{"compound": "IrCoGa2", "space_group": "P4/mmm", "method": "DFT (r2SCAN)", "cell length a [Å]": 2.941, "cell length c [Å]": 5.905, "mass density [g/cc]": 12.70, "⟨dNN⟩ [Å]": 2.521, "minimum nearest-neighbour distance [Å]": 2.489}
{"compound": "TiCu2Al4", "space_group": "R3m", "method": "DFT (r2SCAN)", "theoretical bandgap [eV]": 0.00}
{"compound": "ZrSe", "space_group": "I41md", "method": "HSE03", "remark": "doubtful: the gap is so narrow that the bands may be crossed or inverted", "theoretical bandgap [eV]": 0.12}
{"compound": "Ba3V2O8", "space_group": "R-3m", "system": "As substituting for O (5-fold site), 1 in 16", "experiment": "undoped Ba3V2O8 (R-3m): band gap = 3.8 eV (powder, diffuse reflectance)", "method": "hybrid DFT (HSE06)", "theoretical widest band gap in the vicinity of the Fermi level [eV]": 1.552, "theoretical occupied-unoccupied gap [eV]": 1.178, "net spin magnetisation per cell [Bohr magnetons]": 1, "largest atomic spin magnetic moment [Bohr magnetons]": 0.396}
{"compound": "Al2Zr2Si2C5", "space_group": "R-3m", "method": "DFT (LDA)", "remark": "doubtful: it includes the strain energy of another functional's geometry", "formation energy [eV per atom]": -0.33}
{"compound": "Zn2MgN2", "space_group": "P-3m1", "system": "(11-20) slab, 9.9 Å slab", "method": "r2SCAN+D3(BJ)", "theoretical minimum direct energy gap [eV]": 0.821}
{"compound": "Fe2CuGe2", "space_group": "Pmma", "system": "Fe_Ge× defect (6-fold site), 30-atom supercell, referenced to the pure elements", "method": "DFT (r2SCAN)", "remark": "doubtful", "formation enthalpy [eV]": 0.52}
{"compound": "ordered Ti2ZnAl1.5Ga1.5", "space_group": "Cm", "method": "DFT (LDA)", "remark": "doubtful: it includes the strain energy of another functional's geometry", "formation energy [eV per atom]": -0.46}
{"compound": "Pt2Te", "space_group": "P63/mmc", "system": "(0001) slab, 4.3 Å slab", "method": "DFT-PBEsol", "mean density of states in a window of roughly ±0.2 eV centred on EF [states/eV per atom]": 0.719}
{"compound": "AuCuAg12", "space_group": "Cmmm", "method": "DFT-PBEsol", "formation energy [eV per atom]": 0.00}
{"compound": "IrMo3Ta4", "space_group": "Pmmm", "system": "Hf_Ta defect (next to 4 Ir and 4 Mo), 12.5% Hf-doped", "method": "DFT (r2SCAN)", "cell length a [Å]": 3.228, "lattice parameter b [Å]": 4.534, "cell length c [Å]": 9.088, "avg. dopant–NN distance (8 neighbors) [Å]": 2.783, "volumetric strain based on volume per atom [%]": 0.902}
{"compound": "PtZr2Si2", "space_group": "C2/m", "method": "BEEF-vdW", "mean density of states in a window of roughly ±0.4 eV centred on EF [states/eV per atom]": 0.557}
{"compound": "ordered Cd0.875Zn0.125Se0.625Te0.375", "space_group": "P3m1", "system": "Te_Se× defect (site 3 of 5), 48 atoms per supercell", "method": "hybrid DFT (HSE06)", "mean radial displacement of the defect's first coordination shell (positive outward) [Å]": 0.136, "maximum atomic displacement in the host lattice [Å]": 0.139}
{"compound": "Al3ZnRu2", "space_group": "P4/mmm", "method": "DFT-PBEsol", "single-crystal elastic constant C33 [GPa]": 276.2, "single-crystal elastic constant C44 [GPa]": 107.9, "Voigt-Reuss-Hill Poisson ratio ν_VRH": 0.262, "longitudinal wave velocity of the polycrystalline aggregate [km s⁻¹]": 6.466, "polycrystalline transverse sound velocity [km s⁻¹]": 3.673, "θD from the mean sound velocity [K]": 509.6}
{"compound": "CuIrMg4", "space_group": "P4/mmm", "system": "C_i× defect, 24 atoms per supercell", "method": "DFT-PBEsol", "mean density of states in a window of roughly ±0.4 eV centred on EF [states/eV per atom]": 0.312}
{"compound": "CuNi4Ta", "space_group": "F-43m", "system": "Al_Ni defect, 1-in-16 replacement", "method": "SevenNet-0 (machine-learned potential)", "substitutional energy [eV]": -1.08}